| Formula | Space group | Case | Functional | Remark | Result | measured |
|---|---|---|---|---|---|---|
| WMo | - | (001) film, about 10 Å thick ({211} on the underlying cubic axes), with Ge for the outermost W | DFT-r2SCAN | - | average DOS within approximately ±0.2 eV of the Fermi level 0.479 states/eV per atom | - |
| GaSb3Se2Te4 | - | sheet | DFT-PBE | doubtful | ionization energy 4.81 eV | - |
| In3GaPAs2Sb | Pm | - | DFT-HSE06 | doubtful: it includes the strain energy of another functional's geometry | energy of mixing ΔE_mix (reference states: Ga₄PAs₂Sb and In₄PAs₂Sb, both in space group Pm) -5.097 meV per atom | - |
| tetragonal ordered Ga₀.₂Al₀.₈As(100) surface | I4̄, #82 | 18.0-Å-thick slab | DFT-HSE06 | - | theoretical minimum direct band gap 1.238 eV | - |
| Heusler FeCo₂Ge | Fm3̄m, #225 | - | DFT-PBEsol | - | magnetic moment 1.34 μB/atom | saturation moment per atom 1.39 μB (at 4.2 or 5 K) |
| monoclinic ordered Ge₁.₅Si₁.₅N₄ | Cc, #9 | neutral antisite Si on the Ge sublattice (site 2 of 3), 28-atom supercell, referenced to the pure elements | DFT-PBE | - | E_f -2.31 eV | - |
| trigonal InAuSb₂ | P3m1, #156 | Ga substitutional on Au, 1 in every 9 substituted | DFT-r2SCAN | - | ΔE_sub -0.71 eV | - |
| PdZn | R-3m | - | DFT-PBEsol | - | volume per atom 14.2 Å³/atom | PdZn (P4/mmm): volume 14.06 Å³/atom (diffraction) |
| CdI2-type hafnium(IV) selenide | - | 2D sheet, number of layers: 3 | PBE+D3(BJ) | - | cleaving energy 0.47 J m-2 | - |
| wurtzite InN | P63mc | (10-10) surface, 9.2 Å film | DFT-r2SCAN | - | surface energy σ 1.42 J m-2 | - |
| Sn3CGe2 | P3m1 | (11-20) surface, 8.3 Å film | DFT-PBE | - | average distance from each atom to its closest neighbor 2.431 Å; separation of the film's two opposite outermost atomic planes 7.432 Å; minimum atomic pair distance r_min 2.115 Å | - |
| Mo2N | R-3m | (10-11) surface, 12.3 Å film | WC | - | work function Φ 3.68 eV | Mo2N (phase not stated): work function 5.33 eV |
| 2H-tantalum disulphide | - | 2D sheet, number of layers: 2 | DFT-r2SCAN | - | average DOS within approximately ±0.2 eV of the Fermi level 0.723 states/eV per atom | - |
| triclinic NbSeS | P1̄, #2 | - | PBE+D3(BJ) | - | volume per atom 19.8 Å³/atom | - |
| orthorhombic ZrGe₂O₆ | C222, #21 | - | DFT-PBE | - | me* 0.95 m_e | - |
| orthorhombic TiTa₂Si₆(001) surface | C222, #21 | 13.1-Å-thick slab | DFT-PBEsol | - | average DOS within approximately ±0.2 eV of the Fermi level 0.582 states/eV per atom | - |